We ran HSE06 on orthorhombic BaY2NiO5 (space group Immm) (remark: not the ground state) and found that its calculated band gap Eg is 3.00 eV. As measured, it has a band gap of 2.3 eV (photoemission and inverse photoemission).

We ran r2SCAN on the (10-11) surface of Mg2Hf2Pt3 (space group R-3m) (11.7 Å film) and found that its E_surf is 1.82 J/m^2.